Calculated properties

Compound, Space group, Case, Method, Result, measured
layered perovskite distrontium titanate, -, -, r²SCANh, ΔHf -3.36 eV per atom, "formation enthalpy -2288 kJ/mol (298 K, Kubaschewski's thermochemical tables)"
CeFe3Rh12, "I4/mmm, No. 139", -, DFT (r2SCAN), calculated bandgap 0.00 eV, -
CsTaS3, Cmc21, -, hybrid DFT (HSE06), calculated bandgap 1.27 eV, -
Tl2PtCl4, "P4/mmm, No. 123", -, r²SCAN with spin-orbit coupling, r²SCAN spin-splitting energy ΔE at the VBM 0.000 meV; Rashba spin-orbit coupling strength at the top of the valence band in r2SCAN 0.00 eV Å; CB-edge spin splitting Δc from r2SCAN 0.000 meV; r2SCAN Rashba coefficient αR at the CBM 0.00 eV Å; valence-band-edge valley splitting calculated with r²SCAN 0.000 meV, -
KAlSiS4, "I222, No. 23", -, PBE0, PBE0 band gap 5.42 eV, -
Ca12Pt2Cd3, I4/mmm, -, DFT (r2SCAN), ΔHf -0.41 eV per atom, -
Na5Fe4(O2)(PO4)5, C2, -, r²SCAN+U, maximum magnetic moment on an individual atom 3.94 μ_B; magnetization 0.00 T; energy advantage of parallel spin alignment over the best alternative arrangement -31 meV per magnetic atom, -
VRe2Ga, "P4/mmm, No. 123", non-spin-polarized, DFT (r2SCAN), bulk modulus B 273 GPa, -
ThTi2N4, Pna21, -, DFT (r2SCAN), mass per unit volume 6.51 g/cm^3; energy relative to competing phases 32 meV atom⁻¹; atomization energy per atom 6.65 eV per atom, -
VAu3, "P4/mmm, No. 123", -, DFT (LDA), ΔHf -0.03 eV per atom, -
CsMn4F12, "R3, No. 146", -, DFT-PBE, mass per unit volume 3.21 g/cm^3; atomization energy per atom 4.31 eV per atom, -
FeZrF6, "P-1, No. 2", -, hybrid DFT (HSE06), HSE06 band gap reduction on ferromagnetic spin alignment 0.20 eV; HSE06 electronic gap with all magnetic moments aligned parallel 3.73 eV, -